First-principles data

r2SCAN predicts that rutile SnO2 [P42/mnm] has a mean electronic relative permittivity of 4.117 and a long-wavelength refractive index (mean over directions) of 2.029. Measurements on it find an electronic permittivity of 4.05 (average over crystal directions) and a refractive index of 1.997 (tetragonal, 293 K).
LAK predicts that TiAuAl [F-43m] has a volume of 19.1 Å³ per atom.
r2SCAN predicts that In₂NbVO₈ [P2] (remark: doubtful: the cell and its end members may not have kept one structure) has an energy of mixing from InNbO4 and InVO4 in the P2/c structure of 7.509 meV/atom.
PET-OMat-S (machine-learned potential) predicts that Ca₃MgCu₂ [P4/mmm] (+1% (100) biaxial strain, out-of-plane dimension fixed) has a lowest optical phonon at the zone centre (negative if imaginary) of 64.98 cm⁻¹.
PBEsol predicts that ScGe2SbSe5 [Cm] has an electron effective mass of 0.14 electron masses.
r2SCAN gives HgZn3SeTe3 [R3m] a volume of 28.7 Å³ per atom.
AM05 gives LaSF [P6₃/mmc] a formation energy of -3.13 eV per atom.
HLE17 gives SrTiF₅ [C2/c] a magnetic moment of 0.14 μB per atom.
r2SCAN gives CsKIn₂Pb₂ [P4mm] (remark: without LO-TO splitting) a highest zone-center phonon of 127 cm⁻¹.
MACE-MPA-0 (machine-learned potential) predicts that K₂CoF₂Br₂ [C2/m] has a volume of 25.0 Å³ per atom.
PBEsol predicts that FeCu₄S₄ [I-42m] (pressure: 1.5 GPa) has a density of states within about 0.2 eV of the Fermi level of 0.341 states/eV per atom, a spin polarisation near the Fermi level of 83.86 % and a largest spin moment on one atom of 2.876 μB.
SCAN gives MgZnO2 [Cmmm] (+1% biaxial strain in the (001) plane) a calculated smallest direct gap of 2.518 eV. Measurements on MgZnO2 (alloy, P63mc) find a band gap of 4.5 eV (film).
r2SCAN+D4 predicts that CsLaO₂ [P6₃/mmc] has a lowest optical phonon at the zone centre (negative if imaginary) of 34.00 cm⁻¹, a mean electronic relative permittivity of 3.857, a long-wavelength refractive index (mean over directions) of 1.964 and a birefringence (extraordinary less ordinary index) of -0.079.
r2SCAN gives 2H-SiC [P6₃mc] (strained +2.25% in shear between [11-20] and [1-100]) a mean distance to the nearest neighbour of 1.875 Å, a shortest distance from Si to its first shell of neighbours of 1.875 Å and a longest distance from Si to its first shell of neighbours of 1.897 Å.
PBEsol0 predicts that CaSn₂Te₃ [Immm] has a calculated band gap of 1.41 eV.
PBEsol gives Zr₂PtH₂ [I4/mmm] a volume of 12.7 Å³ per atom.